DFT results

SevenNet-l3i5 (machine-learned potential) run on InPt2Y2 [P4/mbm, No. 127], -1.5% biaxial strain in the (001) plane finished: volume = 22.3 Å³ per atom
optPBE-vdW run on ScMnGe [Pnma] (remark: not the ground state) finished: volume = 16.6 Å³ per atom
r²SCAN run on B11 AuTi [P4/nmm, No. 129], +3% biaxial strain in the (110) plane finished: volume = 17.5 Å³ per atom [measured: unstrained AuTi (Pm-3m): volume 17.23 Å³/atom (diffraction)]
r²SCAN run on AlMn2V3 [P4/mmm, No. 123] finished: volume = 12.4 Å³ per atom
HSE06 run on Hf3Ti3CoSeS [P-6] finished: volume = 16.2 Å³ per atom
PBEsol run on Ga2BN3 [Imm2, No. 44], at 7.5 GPa finished: volume = 9.0 Å³ per atom
LDA run on Cd4S2SeTe [P3m1, No. 156], -3% uniaxial strain along [0001] finished: volume = 27.1 Å³ per atom
r²SCAN run on TiZrO4 [Pmmm, No. 47], +1.2% uniaxial strain along [010] finished: volume = 11.8 Å³ per atom
vdW-DF3-opt1 run on CrCoTe [Cmcm], at 4 GPa finished: volume = 16.7 Å³ per atom
PBEsol run on K2PdS2 [Cmc21] finished: volume = 24.3 Å³ per atom
vdW-DF2 run on Rh8Cu [I4/mmm], at 8 GPa finished: volume = 14.6 Å³ per atom
HSE06 run on Be2SSe [I-42d, No. 122] finished: volume = 15.6 Å³ per atom
r2SCAN+rVV10 run on C10H7F2N3O [P-1, No. 2], at 0.5 GPa finished: volume = 9.4 Å³ per atom [measured: C10H7F2N3O (P-1) at ambient pressure: volume 10.66 Å³/atom (294 K, diffraction)]
PBEsol run on SnCdCu2Te4 [Ama2, No. 40] finished: volume = 29.4 Å³ per atom
rev-vdW-DF2 run on VNbI6 [P-31m, No. 162], +0.75% uniaxial strain along [11-20] finished: volume = 34.8 Å³ per atom
r²SCAN run on InSc2Al4N7 [R3m], +1% biaxial strain in the (0001) plane finished: volume = 12.5 Å³ per atom